| Crystal | Symmetry | Case | Method | Remark | Result | experiment |
|---|---|---|---|---|---|---|
| MoTa3As3P | Cm, monoclinic | - | r²SCAN | - | unit-cell parameter a 12.03 Å; lattice constant b 3.372 Å; c lattice constant 6.836 Å | - |
| Ti6BSb2 | P-62m, hexagonal | - | r²SCAN | - | unit-cell parameter a 7.001 Å; c lattice constant 3.532 Å | - |
| NH4At | P-43m, cubic | substitutional O impurity at the N site (ON), substituted fraction x = 1/8 | r²SCAN | - | unit-cell parameter a 4.441 Å; average distance from the dopant site to its 4 nearest neighbors 1.145 Å | - |
| NbWMoCo5 | Amm2 | - | r²SCAN | - | unit-cell parameter a 4.237 Å; lattice constant b 5.257 Å; c lattice constant 9.007 Å | - |
| Pb7S2Se3Te2 | P-1 | - | r²SCAN | - | unit-cell parameter a 4.396 Å; lattice constant b 7.640 Å; c lattice constant 13.19 Å | - |
| Zn5Hg2Se7 | Imm2, orthorhombic | - | HSE | - | unit-cell parameter a 4.113 Å; lattice constant b 28.86 Å; c lattice constant 5.847 Å | - |
| SnGa4Pd3Ba2 | C222, orthorhombic | substitutional La impurity at the Ba site (LaBa), substituted fraction x = 1/6 | GGA-PBEsol | - | unit-cell parameter a 6.227 Å; lattice constant b 6.309 Å; c lattice constant 10.82 Å; average distance from the dopant site to its 17 nearest neighbors 3.421 Å; volume change per atom -1.342 % | - |
| Co7Rh2Ru3 | P3m1, trigonal | substitutional Pt impurity at the Rh site (PtRh) (site 2 of 2), 12.5% Pt-doped | GGA-PBEsol | - | unit-cell parameter a 2.603 Å; c lattice constant 24.26 Å; average distance from the dopant site to its 12 nearest neighbors 2.597 Å; volume change per atom 0.350 % | - |
| Zr5YN6 | C2/m, monoclinic | - | r²SCAN | - | unit-cell parameter a 5.671 Å; lattice constant b 9.809 Å; c lattice constant 5.671 Å; crystal density 7.021 g/cm3; average nearest-neighbor distance ⟨dNN⟩ 2.282 Å; β (conventional cell) 109.4 deg | - |
| Ge7C | Pm, monoclinic | substitutional P impurity at the Ge site (PGe) (site 3 of 7), substituted fraction x = 1/28 | r²SCAN | - | unit-cell parameter a 6.250 Å; lattice constant b 3.833 Å; c lattice constant 6.580 Å; mean dopant–nearest-neighbour distance 1.882 Å; volume change per atom -0.501 % | - |
| AlGaAu2Ba | P4/nmm, tetragonal | - | r²SCAN | - | unit-cell parameter a 4.667 Å; c lattice constant 10.45 Å; crystal density 9.157 g/cm3; average nearest-neighbor distance ⟨dNN⟩ 2.811 Å; closest atom–atom distance 2.628 Å | - |
| B2 AlPd | Pm-3m, cubic | substitutional Nb impurity at the Pd site (NbPd), substituted fraction x = 1/16 | r²SCAN | - | unit-cell parameter a 3.064 Å; average distance from the dopant site to its 8 nearest neighbors 2.692 Å; volume change per atom 1.194 % | - |
| Y5As3 | P6_3/mcm, hexagonal | substitutional Sr impurity at the Y site (SrY) (15-fold site), substituted fraction x = 1/20 | r²SCAN | - | unit-cell parameter a 8.523 Å; c lattice constant 6.170 Å; average distance from the dopant site to its 15 nearest neighbors 3.531 Å; volume change per atom 1.324 % | - |
| Mn2InBiO6 | R3, rhombohedral | substitutional Sb impurity at the Bi site (SbBi), substituted fraction x = 1/4 | r²SCAN | - | unit-cell parameter a 5.416 Å; c lattice constant 14.20 Å; average distance from the dopant site to its 6 nearest neighbors 2.033 Å; volume change per atom 2.337 % | - |
| Ni6PdW | P4/mmm, tetragonal | - | r²SCAN | - | unit-cell parameter a 3.598 Å; c lattice constant 7.178 Å | - |
| chalcopyrite CdGeP2 | - | substitutional Be impurity at the Cd site (BeCd), substituted fraction x = 1/8 | r²SCAN | - | unit-cell parameter a 5.683 Å; c lattice constant 10.82 Å; average distance from the dopant site to its 4 nearest neighbors 2.303 Å; volume change per atom -2.762 % | - |
| RuSc2LiO6 | P2_1/c, monoclinic | substitutional Zr impurity at the Sc site (ZrSc), substituted fraction x = 1/8 | r²SCAN | not the ground state | unit-cell parameter a 5.022 Å; lattice constant b 5.327 Å; c lattice constant 9.051 Å; average distance from the dopant site to its 6 nearest neighbors 2.140 Å; volume change per atom 0.275 % | - |
| Zr3CN | R3m | - | r²SCAN | - | unit-cell parameter a 3.313 Å; c lattice constant 23.86 Å | - |
| LaPtGe2 | Cmcm | - | r²SCAN | - | unit-cell parameter a 4.422 Å; lattice constant b 17.29 Å; c lattice constant 4.432 Å; crystal density 9.394 g/cm3; average nearest-neighbor distance ⟨dNN⟩ 2.693 Å; closest atom–atom distance 2.473 Å | a = 4.377, b = 17.186, c = 4.394 Å (X-ray diffraction, on the paper's own axes) |
| FeCoNiGa | I-4m2 | Ru substituting for Co, 1 in 8 | GGA-PBEsol | - | unit-cell parameter a 3.725 Å; c lattice constant 6.559 Å; average distance from the dopant site to its 12 nearest neighbors 2.570 Å; volume change per atom 1.268 % | - |
| ordered Ge0.4375Si0.5625 | Cm, monoclinic | substitutional Al impurity at the Si site (AlSi) (site 9 of 9), substituted fraction x = 1/27 | r²SCAN | - | unit-cell parameter a 12.98 Å; lattice constant b 3.927 Å; c lattice constant 13.58 Å; average distance from the dopant site to its 4 nearest neighbors 2.444 Å; volume change per atom 0.507 % | - |
| ordered Sc1.5Al0.5N | P6_3/mmc, hexagonal | substitutional As impurity at the N site (AsN), substituted fraction x = 1/16 | r²SCAN | - | unit-cell parameter a 3.237 Å; c lattice constant 19.79 Å; average distance from the dopant site to its 6 nearest neighbors 2.446 Å; volume change per atom 3.027 % | - |
| InPd | Pm-3m, cubic | substitutional Au impurity at the Pd site (AuPd), substituted fraction x = 1/16 | r²SCAN | - | unit-cell parameter a 3.282 Å; average distance from the dopant site to its 8 nearest neighbors 2.882 Å; volume change per atom 0.830 % | - |
| Fe3VZn2O8 | R-3m, rhombohedral | substitutional F impurity at the O site (F(O)) (next to 3 Fe and 1 Zn), substituted fraction x = 1/16 | GGA-PBEsol | doubtful | unit-cell parameter a 5.930 Å; c lattice constant 14.49 Å; average distance from the dopant site to its 4 nearest neighbors 2.122 Å; volume change per atom 0.582 % | - |